DFT (r2SCAN) gives a (321) slab of triclinic CaHg₇Zn₈S₁₆ (P1) an E_surf of 0.31 J m⁻². r2SCAN+rVV10 predicts that orthorhombic dirubidium chromate (Pnma) has a G-modulus of 17 GPa and an E-modulus of 43 GPa. DFT (r2SCAN) predicts that a (100) slab of tetragonal Zr₄TiSiSb₂ (I4/mcm) has an E_surf of 1.49 J m⁻². r2SCAN+rVV10 predicts that Ti(CO3)2 (P21/c) has a density of 2.87 g/cm³, a decomposition energy ΔE_d (compound minus competing phases) of 41 meV per atom and a cohesive energy per atom of 6.17 eV atom⁻¹. hybrid DFT (HSE06) predicts that BaZn2As2 (P-3m1) has a calculated min. direct gap of 1.03 eV and a calculated band gap including spin-orbit coupling of 0.83 eV. When BaZn2As2 (tetragonal ThCr2Si2-type (beta), I4/mmm) is measured, the band gap is 0.23 eV (ceramic, four-probe dc conductivity). r2SCAN+rVV10 gives Pt4SeS3 (P-4m2) a ΔH_f of -0.46 eV atom⁻¹. DFT (r2SCAN) predicts that rhombohedral Ga₂Zr₅N₃ (R-3m) has a bulk modulus K of 170 GPa. DFT (r2SCAN) gives tetragonal Zr₂WSi₂ (P4/mbm) a G-modulus of 117 GPa and an E-modulus of 289 GPa. hybrid DFT (HSE06) gives tetragonal cadmium germanium nitride (I-42d) a calculated band gap E_g of 2.02 eV. r2SCAN+rVV10 gives monoclinic Bi₅Ir₂O₁₂ (C2/m) a density of 9.91 g/cm³, a decomposition energy ΔE_d (compound minus competing phases) of 54 meV per atom, a cohesive energy per atom of 4.44 eV atom⁻¹ and a DOS at E_F of 0.24 per eV per atom. DFT (r2SCAN) gives CuAl5S8 (F-43m) a density of 3.06 g/cm³, a decomposition energy ΔE_d (compound minus competing phases) of -11 meV per atom and a cohesive energy per atom of 4.43 eV atom⁻¹. Experiment gives Cu0.5Al2.5S4 (alloy, spinel, Fd-3m) a density of 3.06 g/cm³ (X-ray density). DFT (r2SCAN) predicts that orthorhombic cesium ruthenate(VI) (Pnma) has a largest atomic magnetic moment of 0.79 μ_B, a saturation magnetization of 0.00 T and a FM stabilisation energy against the most favourable competing order of -3 meV per magnetic atom. r2SCAN+rVV10 gives triclinic Cd₃Pt(H₂PO₃)₈·4H₂O (P1) a ΔH_f of -1.39 eV atom⁻¹. DFT (r2SCAN) gives orthorhombic NaLi₂In₆ (Immm) a total magnetic moment per atom of 0.00 μB/atom. DFT (r2SCAN) predicts that orthorhombic Zr₃OsO (Cmcm) has a mean atomic volume of 16.9 Å3/atom. r2SCAN+rVV10 gives monoclinic Sr₂Pd₂In (C2/c) a G-modulus of 25 GPa and an E-modulus of 65 GPa. r2SCAN+rVV10 gives cubic In₈SbAs₇ (F-43m) a total magnetic moment per atom of 0.00 μB/atom. G0W0 from r2SCAN (with r2SCAN's spin-orbit coupling added) predicts that ilmenite magnesium metastannate has a calculated E_g,dir − E_g (G0W0+SOC) of 0.21 eV. G0W0 from r2SCAN predicts that tetragonal MgCdSi₂As₄ (I-4) (start: r²SCAN) has a smallest direct energy gap from single-shot GW with r²SCAN orbitals and eigenvalues of 2.12 eV and a minimum direct gap minus fundamental gap from G0W0 on top of r2SCAN of 0.03 eV. r2SCAN+rVV10 predicts that a (121) slab of monoclinic BaGa₂As₂ (P2₁/c) has an E_surf of 0.58 J m⁻². hybrid DFT (HSE06) gives ZnBe3Te4 (P-43m) a calculated min. direct gap of 2.64 eV, a calculated band gap including spin-orbit coupling of 2.33 eV, a density of 5.22 g/cm³ and a decomposition energy ΔE_d (compound minus competing phases) of 23 meV per atom. DFT (r2SCAN) gives a (2-11) slab of triclinic CuNi₃O₆ (P-1) a valence band maximum below the vacuum level of 6.30 eV. DFT (r2SCAN) gives rhombohedral elemental bismuth a mean atomic volume of 36.8 Å3/atom. Experiment gives it a volume of 35.38 Å³/atom (diffraction). DFT (r2SCAN) predicts that beta-USi2 (P6/mmm) (no spin) has a mean atomic volume of 17.5 Å3/atom. Experiment gives USi2 (P6/mmm) a volume of 20.08 Å³/atom (diffraction). r2SCAN+rVV10 predicts that a (100) slab of anti-Th3P4-type Gd₄Bi₃ has an E_surf of 0.96 J m⁻². DFT (r2SCAN) predicts that the (10-10) surface of Nb2PtAl3 (P63/mmc) has an E_surf of 2.09 J m⁻². DFT (r2SCAN) gives a (001) slab of orthorhombic Lu₂Ni₂Al (Immm) (NSP calculation) an E_surf of 1.43 J m⁻². DFT (r2SCAN) predicts that the (010) surface of Mg2CdSe3 (Cc) has a depth of the conduction band minimum below the vacuum level in semilocal DFT of 4.03 eV and an IE (semilocal DFT) of 6.48 eV. r2SCAN+rVV10 gives CaTh2As3 (Immm) a ΔH_f of -1.61 eV atom⁻¹. DFT (r2SCAN) gives a (001) slab of orthorhombic Ba₄AuSi₃ (Pmm2) a r2SCAN energy change on adsorption of H₂ without dissociation of -0.16 eV. DFT (r2SCAN) gives hexagonal LuCu₂Ga (P6₃/mmc) a total magnetic moment per atom of 0.00 μB/atom. DFT (r2SCAN) predicts that cubic In₃AlO₆ (Ia-3) has a density of 6.51 g/cm³, a decomposition energy ΔE_d (compound minus competing phases) of 69 meV per atom and a cohesive energy per atom of 4.93 eV atom⁻¹.